compound, space group, system, functional, result, measured
hexagonal MnB2, #191, +2.4% uniaxial deformation along [0001], HSE06, D(E) averaged from about 0.4 eV below to about 0.4 eV above EF 0.065 states/eV per atom; maximum site-projected spin moment 3.330 μB, "unstrained MnB2 (P6/mmm): ordered moment 2.6 μB (powder, for Mn, neutron diffraction)"
Pd3Sn, Fm-3m, -, WC, D(E) averaged from about 0.2 eV below to about 0.2 eV above EF 0.425 states/eV per atom; average Fermi velocity 8.223 10⁵ m/s, -